| crystal | symmetry | case | theory | remark | result | observed |
|---|---|---|---|---|---|---|
| SiSn | P4322 | (001) surface, 8.9 Å film, hydrogen-capped | GW (G0W0@r2SCAN) | - | theoretical smallest direct gap 2.250 eV | - |
| ZrPd2O6 | #162 | (11-20)-oriented surface, 5.1 Å slab | HISS | - | theoretical smallest direct gap 2.757 eV | - |
| Ga2S2Te | #9 | (010)-oriented surface, 6.9 Å slab | DFT (PBEsol) | - | theoretical smallest direct gap 0.985 eV | - |
| InAl2B2As5 | #8 | - | HSE06 hybrid DFT | - | theoretical smallest direct gap 0.813 eV | - |
| In4GaAs4Sb | #119 | (100)-oriented surface, 8.6 Å slab | HSE06 hybrid DFT | - | theoretical smallest direct gap 1.178 eV | - |
| Al2Te3 | #9 | (010)-oriented surface, 12.7 Å slab | HSE06 hybrid DFT | - | theoretical smallest direct gap 2.071 eV | bulk Al2Te3 (wurtzite, P63mc): optical gap 2.2 eV (300 K) |
| Pb4SnTe5 | #139 | (110)-oriented surface, 9.6 Å slab | HSE06 hybrid DFT | - | theoretical smallest direct gap 1.101 eV | Pb0.8Sn0.2Te (alloy, Fm-3m): band gap 0.21 eV (300 K, p-type, electrolyte contact, near-surface region, capacitance-voltage extrapolation) |
| CsI4 | #14 | (001)-oriented surface, 20.4 Å slab | r2SCAN meta-GGA | - | theoretical smallest direct gap 2.041 eV | - |
| SrWO4 | - | slab cut parallel to the (010) plane, approximately 12 Å thick, indexed in the ordered unit cell, with Se on the outermost O sites | HSE06 hybrid DFT | - | theoretical smallest direct gap 2.107 eV | - |
| SrAc2S2H4 | #139 | (100)-oriented surface, 4.2 Å slab | HSE06 hybrid DFT | - | theoretical smallest direct gap 3.109 eV | - |
| SrRhO6I | #149 | - | HISS+SOC | - | theoretical smallest direct gap 4.904 eV | - |
| CdSnO3 | #62 | (100)-oriented surface, 11.2 Å slab | HSEsol | - | theoretical smallest direct gap 2.433 eV | bulk CdSnO3 (Pnma): optical gap 3.0 eV (at an unstated temperature) |
| RbHS | R3m | (11-20) surface, 10.3 Å film | HSE12s | - | theoretical smallest direct gap 3.925 eV | - |
| Sn4TeS7 | #156 | 2D form, 1-layer slab | GW (G0W0@r2SCAN) | - | theoretical smallest direct gap 2.457 eV | - |
| RbAuC2 | P4/mmm | (110) surface, 12.6 Å film | mBEEF | - | theoretical smallest direct gap 2.381 eV | - |
| SrPo | Fm-3m | (001) surface, 10.1 Å film | rev-vdW-DF2 | - | theoretical smallest direct gap 1.754 eV | - |
| YAgS2 | #10 | - | HSE06 hybrid DFT | - | theoretical smallest direct gap 2.983 eV | - |
| Na2CN2 | #12 | (100)-oriented surface, 14.2 Å slab | SOGGA | - | theoretical smallest direct gap 2.596 eV | - |
| GeO | #29 | - | HSE06 hybrid DFT | - | theoretical smallest direct gap 2.796 eV; hole mass (harmonic mean over directions) 0.917 m_e | - |
| Ag2SiTe3 | Cmc21 | (010) surface, 7.6 Å film | HSE06 hybrid DFT | - | theoretical smallest direct gap 1.857 eV | - |
| Pb4SnS5 | #87 | (110)-oriented surface, 13.1 Å slab | r2SCAN+rVV10 | - | theoretical smallest direct gap 1.321 eV | - |
| aragonite (CaCO3) | - | (001)-oriented surface, 7.9 Å slab | HSE06 hybrid DFT | - | theoretical smallest direct gap 5.489 eV | - |
| PbCdI4 | #12 | 2D form, 1-layer slab | HSE06+D3 | - | theoretical smallest direct gap 3.410 eV; hole mass (harmonic mean over directions) 0.819 m_e | - |
| PH4I | #129 | 2D form, 1-layer slab | r2SCAN+D4 | - | theoretical smallest direct gap 4.324 eV | - |
| PbO2 | #62 | (100)-oriented surface, 8.1 Å slab | MS-B86bl | doubtful: the gap is so narrow that the bands may be crossed or inverted | theoretical smallest direct gap 0.336 eV | - |
| AgSbS2 | #62 | (010)-oriented surface, 9.6 Å slab | HSEsol+SOC | - | theoretical smallest direct gap 2.276 eV | bulk AgSbS2 (miargyrite, monoclinic, Cc): band gap 1.72 eV (powder, diffuse reflectance spectroscopy) |
| KBiSe2 | #160 | (11-20)-oriented surface, 4.2 Å slab | GW (G0W0@r2SCAN) | - | theoretical smallest direct gap 4.215 eV | bulk KBiSe2 (alloy, Fm-3m): band gap 0.84 eV (diffuse reflectance) |
| Cs2MgCl4 | I4/mmm | (100) surface, 12.6 Å film | r2SCAN meta-GGA | - | theoretical smallest direct gap 5.199 eV | - |
| Mg2HgZnS4 | #121 | (100)-oriented surface, 8.5 Å slab | r2SCAN meta-GGA | - | theoretical smallest direct gap 1.875 eV | - |
| CdZn2S2Se | P63mc | (10-10) surface, 6.8 Å film | HSE06 hybrid DFT | - | theoretical smallest direct gap 2.802 eV | - |
| MgCd4SeTe4 | Cm | (010) surface, 6.8 Å film | r2SCAN meta-GGA | - | theoretical smallest direct gap 2.082 eV | - |
| HgB2C8N8 | #164 | - | HSE12+SOC | - | theoretical smallest direct gap 6.946 eV | - |